Simulation summary

cubic Sr$_{2}$RuAlO$_{6}$ (Fm$\bar{3}$m), -1% equibiaxial strain in (001) by MACE-MPA-0 (machine-learned potential) (remark: not the ground state) => volume 11.7 Å³/atom
Mo3Al (Fm-3m) by optB88-vdW => density of states within about 0.2 eV of the Fermi level 0.821 states/eV per atom, mean Fermi velocity 4.549 10⁵ m/s
tetragonal V$_{2}$CrRh$_{9}$ (P4/mmm) by GGA-PBEsol => lowest optical phonon at the zone centre (negative if imaginary) 108.8 cm⁻¹
PbI$_{2}$, 2D form, both in-plane lattice constants changed by +1% by rSCAN => mean electron effective mass 0.29 m_e
monoclinic Y$_{2}$CBrCl (Cm), Cm-ordered by PET-OMAD-S+D3(BJ) (machine-learned potential) => formation energy -1.61 eV/atom
orthorhombic Ba$_{2}$HfOS$_{3}$ (Immm) by r²SCAN => theoretical band gap 2.03 eV
monoclinic Ni$_{3}$Ag$_{2}$In (C2) by PBEsol+DMFT => theoretical band gap 0.00 eV
monoclinic NiCu$_{2}$ (C2/m), at 16 GPa by HSE => density of states within about 0.2 eV of the Fermi level 0.334 states/eV per atom
monoclinic MnGeO$_{3}$ (C2/c), spins antiparallel between neighbouring (001) planes by HLE17 => largest spin moment on one atom 4.648 μB; vs measured: MnGeO3 (C2/c): ordered moment = 4.29 μB (for Mn, 4 K, neutron powder diffraction)
orthorhombic Ti$_{3}$TaNb$_{2}$GeSi$_{2}$ (Amm2) by HSE03 => density of states within about 0.2 eV of the Fermi level 0.541 states/eV per atom
tetragonal AgAuZnSiS$_{4}$ (I$\bar{4}$), +2% equibiaxial strain in (001) by r²SCAN (remark: doubtful) => hole mass (harmonic mean over directions) 1.046 m_e
tetragonal CsRb$_{2}$MnO$_{4}$ (I$\bar{4}$2m) by PET-OMat-S (machine-learned potential) => volume 22.6 Å³/atom
trigonal SrBPO$_{5}$ (P3$_{2}$21), in the BaBPO$_{5}$ lattice by HSE06+BSE => reflectance at 589 nm 6.637 %, refractive index at 589 nm 1.694
SrCaMoO5 (P1) by PET-OMat-S (machine-learned potential) => bulk modulus 60 GPa
monoclinic InAlSe$_{2}$ (C2/c) by r²SCAN => hole mass (harmonic mean over directions) 0.476 m_e
stannite Cu$_{2}$CdSnSe$_{4}$ (I$\bar{4}$2m) by B1WC => theoretical smallest direct gap 0.520 eV; vs measured: band gap = 0.94 eV (stannite, 300 K, direct, average or recommended value)
orthorhombic MoOs$_{3}$ (Pmmn) by GGA-PBEsol => lowest optical phonon at the zone centre (negative if imaginary) 114.7 cm⁻¹
monoclinic Ga$_{8}$N$_{4}$P$_{2}$SbAs (Cm) by GGA-PBEsol => volume 16.6 Å³/atom
tetragonal TiW (P4$_{2}$/mmc) by r2SCAN+rVV10 (remark: doubtful: it includes the strain energy of another functional's geometry) => formation energy 0.00 eV/atom
orthorhombic Ta$_{4}$MnRu (Pmmn) by PET-OMat-S (machine-learned potential) (remark: without LO-TO splitting) => highest zone-center phonon frequency 244 cm-1
CoCu3Ni3 (Imm2) by HSE => theoretical band gap 0.00 eV
hexagonal Sc$_{4}$GaC$_{2}$Pb (P$\bar{6}$m2) by GGA-PBEsol => elastic constant C33 185.9 GPa, elastic constant C44 52.95 GPa, Poisson's ratio (Hill average) 0.225, longitudinal speed of sound in a polycrystal 5.622 km/s, transverse speed of sound in a polycrystal 3.350 km/s, elastic Debye temperature 424.9 K
L12 Fe$_{3}$Ga, uniaxially strained by +1.5% along [111] by PBEsol+SOC => net magnetic moment 1.72 μB/atom
monoclinic MgZnHfO$_{4}$ (Cm) by r²SCAN (remark: doubtful: two programs disagree under PBEsol) => refractive index at 193 nm 2.466
rhombohedral CuIn$_{4}$MnSe$_{8}$ (R3m) by PET-OMat-S (machine-learned potential) => formation energy -0.45 eV/atom
orthorhombic LaPdZn$_{2}$Si (Imm2) by mBEEF (remark: doubtful: it includes the strain energy of another functional's geometry) => formation energy -0.64 eV/atom
orthorhombic IrIn$_{2}$BiO$_{8}$ (Cmmm) by rSCAN => largest spin moment on one atom 1.141 μB
tetragonal CrPt$_{3}$ (I4/mmm), spins antiparallel between neighbouring (001) planes by GGA-PBEsol => theoretical band gap 0.00 eV
Ta2HfS2Se4 (P3m1) by r2SCAN+D3(BJ) => formation energy -1.16 eV/atom
MgBi2O6 (P42/mnm), +1.5% uniaxial strain along [110] by HSE => theoretical smallest direct gap 1.012 eV; vs measured: MgBi2O6 (P42/mnm): band gap = 1.8 eV (approximate, n-type conducting)
monoclinic C$_{2}$H$_{3}$CuClN (P2$_{1}$/m) by r2SCAN+D3(BJ) => median energy of the optical transitions 8.548 eV
GaAl2As3 (P3m1), on the lattice of GaAl2P3 by GLLB-SC => hole mass (harmonic mean over directions) 0.248 m_e